delafossite AlCuO2 (R-3m); r2SCAN+D3; a-axis lattice constant 2.831 Å; c lattice constant 16.908 Å; vs measured: a = 2.86, c = 16.94 Å (3-layer polytype, powder)
Ho-211 (CuHo2BaO5); r2SCAN+D3; a-axis lattice constant 12.063 Å; b 5.618 Å; c lattice constant 7.070 Å; vs measured: a = 12.182, b = 5.663, c = 7.134 Å (diffraction, on the paper's own axes)
SrIn2O4 (Pnma); rVV10; a-axis lattice constant 9.977 Å; b 3.332 Å; c lattice constant 11.683 Å; vs measured: a = 9.809, b = 3.265, c = 11.449 Å (diffraction, on the paper's own axes)
C15 Al2Sc (Fd-3m); r2SCANh; a-axis lattice constant 7.547 Å; vs measured: a = 7.58 Å (Cu2Mg type)